Task: estimate the PBEsol result for ZnMg$_3$O$_4$ [Cmmm] (-2.4% uniaxial deformation along [010]).
Answer: mean atomic volume 9.5 Å³/atom

Q: What does PBEsol give for In$_2$CdSiO$_6$ [P$\bar{6}$m2]?
A: The mean atomic volume is 12.7 Å³/atom.

Task: estimate the r²SCAN result for Pb$_2$Se$_2$VO$_8$Cl [P2$_1$].
Answer: mean atomic volume 15.8 Å³/atom
In experiments on it, the volume is 15.75 Å³/atom (293 K, diffraction).

Task: estimate the PET-OMAD-S (machine-learned potential) result for Sc$_2$YN$_3$ [P$\bar{3}$m1].
Answer: mean atomic volume 12.2 Å³/atom

Task: estimate the PBE result for Ga$_2$NiMnSc [P4/nmm].
Answer: mean atomic volume 15.8 Å³/atom

Task: estimate the PET-OMAD-S (machine-learned potential) result for Zn$_6$Cd$_2$S$_7$Se [P3m1] (biaxially strained by +0.8% in the (0001) plane).
Answer: mean atomic volume 21.1 Å³/atom

Task: estimate the rev-vdW-DF2 result for Al$_2$B$_2$N$_3$P [Pmm2].
Answer: mean atomic volume 12.9 Å³/atom

Task: estimate the PBEsol+D3(BJ)-ATM result for LiOH [P4/nmm] (-2.4% uniaxial deformation along [110]).
Answer: mean atomic volume 8.1 Å³/atom
As measured, unstrained LiOH (P4/nmm) has a volume of 9.08 Å³/atom (diffraction).

Q: What does PBEsol give for LuLaMgO$_4$ [I4mm] (external pressure of 12 GPa)?
A: The mean atomic volume is 11.6 Å³/atom.

Task: estimate the PBE+D3(BJ) result for As$_2$P$_5$I$_3$ [Cm] (external pressure of 6 GPa).
Answer: mean atomic volume 21.1 Å³/atom

Q: What does PBEsol give for SiSe2 [P6222]?
A: The mean atomic volume is 31.3 Å³/atom.
In the lab, SiSe2 (Ibam) shows a volume of 28.28 Å³/atom (diffraction).

Task: estimate the PBEsol result for Pt2Ni2GeSi3 [Pm].
Answer: mean atomic volume 13.7 Å³/atom

Q: What does PBEsol give for PdFeB$_2$ [Amm2]?
A: The mean atomic volume is 9.0 Å³/atom.

Task: estimate the PBE result for VCoO$_4$ [Cmmm].
Answer: mean atomic volume 9.3 Å³/atom

Task: estimate the SevenNet-l3i5 (machine-learned potential) result for InNi$_2$Ag$_3$ [P$\bar{6}$m2] (biaxially strained by +2% in the (0001) plane).
Answer: mean atomic volume 16.8 Å³/atom

Q: What does r²SCAN give for Sn$_2$In$_2$AuSb [R3m] (biaxially strained by +2.4% in the (0001) plane)?
A: The mean atomic volume is 28.3 Å³/atom.

Q: What does SevenNet-0 (machine-learned potential) give for Al$_2$FeLuO$_6$ [R32] (remark: not the ground state)?
A: The mean atomic volume is 9.7 Å³/atom.

Task: estimate the CHGNet 0.3.0 (machine-learned potential) result for ZrHfSi$_2$ [P2$_1$/m] (biaxially strained by +1% in the (001) plane).
Answer: mean atomic volume 17.6 Å³/atom

Task: estimate the GFN1-xTB (tight binding) result for Mo$_2$S$_3$Se [P3m1] (-1% uniaxial deformation along [0001]) (remark: doubtful: it relaxed to a cell whose proportions differ from the given one's by over 8%).
Answer: mean atomic volume 18.3 Å³/atom

Q: What does MACE-MPA-0 (machine-learned potential) give for CdFe$_4$Mn$_2$Ge [R$\bar{3}$m]?
A: The mean atomic volume is 12.8 Å³/atom.

Q: What does CHGNet 0.3.0 (machine-learned potential) give for HgMgF$_4$ [Cmmm] (biaxially strained by +0.8% in the (100) plane)?
A: The mean atomic volume is 14.6 Å³/atom.

Q: What does revPBE give for NbTa$_3$S$_{10}$ [Pmm2]?
A: The mean atomic volume is 24.9 Å³/atom.

Task: estimate the PBEsol result for Pd4GeSi [P-6] (-0.5% biaxial strain in the (0001) plane).
Answer: mean atomic volume 14.3 Å³/atom

Task: estimate the SevenNet-0 (machine-learned potential) result for TiO$_2$ [P6$_4$22] (biaxially strained by -3% in the (0001) plane).
Answer: mean atomic volume 19.7 Å³/atom
Experiment gives unstrained TiO2 (P42/mnm) a volume of 10.41 Å³/atom (diffraction).